Calculations on monoclinic Mn2RhSe4 (C2/m) (collinear up-up-down state) with DFT-r2SCAN yield a magnetic moment of 0.40 μB per atom.

With r²SCAN+rVV10+SOC, we obtain for rhombohedral Pd3In2Sn3 (R-3m) (at 5 GPa) a density of states within about 0.2 eV of the Fermi level of 0.333 states/eV per atom.

With SevenNet-0 (machine-learned potential), we obtain for tetragonal Eu3ScPt4 (P4/mmm) (remark: without LO-TO splitting) a highest zone-center phonon of 185 cm⁻¹.

Calculations on tetragonal Zn7CuO8 (P4/mmm) (biaxially strained by +1% in the (110) plane) with SevenNet-l3i5 (machine-learned potential) yield an energy relative to the unstrained cell of 1.585 meV/atom and a mean in-plane stress, positive in tension of 2.524 GPa.

With SCAN+rVV10, we obtain for trigonal Sr3RuFe2S9 (P-3m1) (remark: doubtful: it includes the strain energy of another functional's geometry) a formation energy of -1.00 eV per atom.

With DFT-r2SCAN, we obtain for cubic LaP2 (Fm-3m) a density of 4.176 g/cm³, a mean distance to the nearest neighbour of 2.960 Å, a lattice constant a of 6.836 Å and a mean distance from the P site to its 4 nearest neighbours of 2.960 Å. Experiment gives LaP2 (high-temperature LaAs2 type, Cc) a density of 4.86 g/cm³ (single crystal).

Calculations on monoclinic Y4Co2Sn5 (C2/m) (biaxially strained by +0.5% in the (010) plane) with DFT-r2SCAN yield a lattice constant a of 13.88 Å, a lattice constant b of 4.407 Å, a lattice constant c of 10.63 Å, a density of 6.909 g/cm³, a mean distance to the nearest neighbour of 2.753 Å and a shortest distance from Y to its first shell of neighbours of 3.040 Å.

Calculations on tetragonal MgRh2CoC (P4/mmm) with DFT-HSE06 (remark: doubtful: the run may have ended in a false, metastable or unconverged electronic or spin state) yield a lowest optical phonon at the zone centre (negative if imaginary) of 127.1 cm⁻¹.

Calculations on monoclinic TiPtNi2Si4 (Pm) (-3% [001] uniaxial strain) with DFT (LDA) yield a density of states within about 0.2 eV of the Fermi level of 0.574 states/eV per atom.

Calculations on pyrite-type PbO2 (Pa-3) (-0.5% biaxial strain in the (001) plane) with DFT-r2SCAN yield a volume of 12.9 Å³ per atom. When unstrained PbO2 (P42/mnm) is measured, the volume is 13.88 Å³/atom (diffraction).

With GFN1-xTB (tight binding), we obtain for trigonal ZrTi4Se10 (P-3m1) (at 4 GPa) (remark: doubtful: it relaxed to a cell whose proportions differ from the given one's by over 8%) a density of states within about 0.4 eV of the Fermi level of 1.664 states/eV per atom.

With RS-DDH, we obtain for trigonal TlNiAlF6 (P312) (biaxially strained by +2.4% in the (0001) plane) a magnetic moment of 0.22 μB per atom.

With PET-MAD-S 1.6 (machine-learned potential), we obtain for rhombohedral Cd6ZnS3Te4 (R3m) a bulk modulus of 46 GPa.

Calculations on rhombohedral ZrSHCl (R3m) with rev-vdW-DF2 yield a bulk modulus of 50 GPa.

With TM, we obtain for tetragonal Pt2NiAl3 (P-4m2) a density of states within about 0.4 eV of the Fermi level of 0.514 states/eV per atom.

With DFT-HSE06, we obtain for cubic LiScPdNi (F-43m) a density of states within about 0.2 eV of the Fermi level of 0.374 states/eV per atom and a mean Fermi velocity of 7.095 10⁵ m/s.

Calculations on triclinic C11H20N2Te3 (P1) with r²SCAN+D3(BJ) (remark: doubtful: it includes the strain energy of another functional's geometry) yield a formation energy of -0.04 eV per atom.

Calculations on rhombohedral Au3Cu2 (R-3m) with DFT-PBEsol yield a density of states within about 0.2 eV of the Fermi level of 0.297 states/eV per atom.

With DFT-HSE06, we obtain for monoclinic BaRuO3 (P21/m) a mean distance from the Ba site to its 8 nearest neighbours of 2.717 Å.

With DFT-PBEsol, we obtain for rhombohedral Ge3AsO4F3 (R3) an electron effective mass of 1.78 electron masses.

With PET-OMAD-S (machine-learned potential), we obtain for CsK5P2 (P3m1) an elastic constant C44 of 5.97 GPa, a Poisson's ratio (Hill average) of 0.297, a longitudinal speed of sound in a polycrystal of 3.178 km/s, a transverse speed of sound in a polycrystal of 1.707 km/s and an elastic Debye temperature of 172.3 K.

With r²SCAN+D3(BJ), we obtain for HfZrMoTiO8 (P222) (-0.8% uniaxial strain along [010]) a magnetic moment of 0.17 μB per atom.

With PET-OMat-S (machine-learned potential), we obtain for TiMnCo6 (P4/mmm) (+1.5% biaxial strain in the (001) plane, other dimensions held) an energy relative to the unstrained cell of 4.896 meV/atom and a mean in-plane stress, positive in tension of 3.575 GPa.

Calculations on triclinic C2ClNO (P-1) (at 0.5 GPa) with N12-SX yield a computed smallest direct gap of 5.062 eV.

Calculations on rhombohedral CrSiSe3 (R-3) with DFT (LDA) (remark: doubtful: it includes the strain energy of another functional's geometry) yield a formation energy of -0.39 eV per atom.

Calculations on TlSe-type InGaSe2 (I4/mcm) (+3.6% biaxial strain in the (001) plane, other dimensions held) with DFT-PBEsol yield a computed band gap of 0.00 eV.

With SG4, we obtain for orthorhombic CoB2 (Pmmn) a volume of 7.6 Å³ per atom.

With r²SCAN+rVV10, we obtain for Hf3Nb3Ru4Ir2 (P4/mmm) (on the lattice of Hf3Zr3Ru4Ir2) a density of states within about 0.4 eV of the Fermi level of 1.096 states/eV per atom.

With sX-LDA, we obtain for rhombohedral Na3VTe4 (R3m) (at 3 GPa) a computed smallest direct gap of 0.619 eV.

With DFT-PBEsol, we obtain for hexagonal Cs6AgAuSe2 (P-6m2) a formation energy of -0.48 eV per atom.

Calculations on CO2 phase I (+3% [110] uniaxial strain) with r²SCAN+D3(BJ) yield a volume of 13.7 Å³ per atom. Experiment gives unstrained CO2 (Pa-3) a volume of 14.82 Å³/atom (150 K, diffraction).

Calculations on tetragonal ZrIrGa5 (P4/mmm) (biaxially strained by +1% in the (001) plane) with v2-sregTM yield a computed band gap of 0.00 eV.